At the MACE-MPA-0 (machine-learned potential) level, lanthanum ditelluride (C2/m) (under uniaxial strain of -0.75% in the [100] direction) shows a strain energy of 0.120 meV per atom and an axial stress under uniaxial loading (tensile positive) of -0.143 GPa. At the MACE-MPA-0+D3(BJ) (machine-learned potential) level, Sr2AuBiO6 (C2/m) (-0.8% (010) biaxial strain) shows a strain energy of 0.850 meV per atom and an average in-plane stress (tensile positive) of -1.132 GPa. At the DFT-LDA level, TlHF2 (R-3m) (remark: doubtful: it includes the strain energy of another functional's geometry) shows a ΔE_f of -1.8 eV atom⁻¹. According to PET-OMAD-S (machine-learned potential), kesterite CZTS (+3.6% (001) biaxial strain) has a min. optical phonon freq. at Γ (imag. as negative) of 73.54 cm⁻¹. According to N12, Pb4CdSnTe6 (P-3m1) has a theoretical E_g (direct) of 0.592 eV. At the DFT (PBEsol) level, Sc6Pt4AlGa (C2/m) shows a volume per atom of 18 Å³ per atom. According to SevenNet-l3i5 (machine-learned potential), ZrCo2BSi (I4mm) has a volume per atom of 12 Å³ per atom. According to SevenNet-l3i5 (machine-learned potential), Cs2H6GeO6 (R-3) (remark: doubtful: it relaxed to a cell whose proportions differ from the given one's by over 8%) has a compression modulus of 15 GPa. According to DSH, wurtzite indium phosphide (P63mc) (-1.6% (11-20) biaxial strain) has a theoretical E_g (direct) of 1.530 eV. Measurements on InP (P63mc) find a band gap of 1.42 eV (nanostructure, 300 K, photoluminescence). At the DFT (PBEsol) level, Ga2Al3As4N (R3m) (remark: without LO-TO splitting) shows a highest optical phonon frequency at Γ of 677 cm⁻¹. According to HSE06 hybrid DFT, Mg3ZnSeTe3 (Cm) has a theoretical band gap of 2.5 eV. At the MACE-MPA-0 (machine-learned potential) level, Al2STeSe (Cc) shows a transverse sound velocity v_t of the polycrystalline aggregate of 2.339 km s⁻¹ and a Debye characteristic temperature from elastic data of 256.0 K.